Computed values

| crystal | space group | system | observed | theory | result |
|---|---|---|---|---|---|
| Si3CGe2 | No. 119 | - | - | r2SCAN+rVV10+SOC | mean atomic volume 17.0 Å³/atom |
| CdI2-type vanadium ditelluride | - | - | VTe2 (C2/m): volume = 24.47 Å³/atom (diffraction) | HSE06+D3(BJ) | mean atomic volume 23.8 Å³/atom |
| 10H-silicon carbide | No. 156 | +0.5% (10-10) biaxial strain | unstrained SiC (α, P63mc): band gap = 2.9 eV (indirect, approximate) | HSE06 | computed Eg 2.83 eV |
| AlSb (aluminum antimonide) | No. 136 | - | AlSb (F-43m): band gap = 1.6 eV (300 K) | HSE06 | computed Eg 1.34 eV |
| BaCaZnTe3 | No. 63 | - | - | r2SCAN | electron effective mass 0.37 m_0 |
| AuO2F6 | P-1 | at 2 GPa | AuO2F6 (P-1) at ambient pressure: volume = 13.06 Å³/atom (diffraction) | r2SCAN+D3(BJ)-ATM | mean atomic volume 12.1 Å³/atom |
| ScPtZn | No. 63 | - | - | HSE03 | mean atomic volume 17.3 Å³/atom |
| Mg2CdTe2Se | No. 36 | - | - | PET-OMAD-S (machine-learned potential) | transverse wave speed cT in a polycrystalline solid 1.681 km/s; elastic-constant Debye temperature TD 178.8 K |
| antiperovskite Co3InN | - | - | - | PBEsol | computed Eg 0.00 eV |
| K4AuBr2Cl | No. 10 | - | - | r2SCAN | electron effective mass 0.67 m_0 |
| Ca2BiSb2 | Immm | +1.2% biaxial strain in the (100) plane | - | r2SCAN | lattice parameter a 4.320 Å; unit cell dimension b 7.855 Å; c 9.102 Å; density ρ 5.727 g/cm3; avg. NN distance rNN 3.226 Å; distance from antimony to the closest atom in its first coordination shell 3.129 Å |
| ThNI (thorium nitride iodide) | No. 129 | - | - | r2SCAN+rVV10 | computed direct gap Eg,dir 3.038 eV |
| SrCa3S4 | P4/mmm | - | - | PBEsol | C13 21.67 GPa; C33 134.6 GPa; C44 31.22 GPa; Poisson's ratio νH in the Hill approximation 0.227; polycrystalline longitudinal sound velocity 6.132 km/s; transverse wave speed cT in a polycrystalline solid 3.646 km/s |
| Be3HgZn2Te6 | No. 156 | - | - | PBEsol | mean atomic volume 25.9 Å³/atom |
| YAlGa | No. 187 | lattice parameters set to YAlSi values | - | r2SCAN | e-ph resistivity at room temperature (I ∥ ab) 15.26 μΩ-cm; c-axis electron-phonon resistivity at room temperature 31.21 μΩ-cm; total EPC strength λ 0.357; electron mean free path λ (300 K) 8.481 nm |
| KNaCdS2 | No. 13 | - | - | LDA | mean atomic volume 29.8 Å³/atom |
| RbCs2OCl | No. 127 | - | - | r2SCAN | electron effective mass 0.41 m_0 |
| YLiO2 | No. 194 | - | - | MS-PBEl | reciprocal of the direction-averaged inverse hole effective mass 1.403 m_0 |
| ZnPt2Si2 | No. 12 | - | - | r2SCAN-L | density of states N(E) averaged over approximately EF ± 0.2 eV 0.283 states/eV per atom |
| L10 iron platinum | - | +3% [100] uniaxial strain, lateral dimensions fixed | FePt (P4/mmm): ordered moment = 2.8 μB (for Fe, by neutron diffraction, on a bulk sample) | PBEsol | density of states N(E) averaged over approximately EF ± 0.2 eV 0.680 states/eV per atom; mean Fermi velocity ⟨vF⟩ 4.905 10⁵ m/s; near-EF spin polarization -41.36 %; largest local spin magnetic moment μ_spin 2.965 μB; energy relative to the unstrained structure 15.00 meV per atom; uniaxial tensile stress (negative in compression) 10.74 GPa |
| Rb2P5N | No. 69 | - | - | PBEsol | mean atomic volume 30.3 Å³/atom |
| WNbC2 | No. 25 | - | - | MS-PBEl | formation energy per atom -0.10 eV per atom |
| ordered Sn0.25Si0.75 | No. 10 | lattice parameters set to GeSi3 values | - | LDA | density of states N(E) averaged over approximately EF ± 0.2 eV 0.088 states/eV per atom |
| cuprite cuprous oxide | - | P = 8 GPa | Cu2O (cuprite, Pn-3m) at ambient pressure: band gap = 2.17 eV (single crystal, 1.2 K, optical absorption) | HISS | computed Eg 2.84 eV |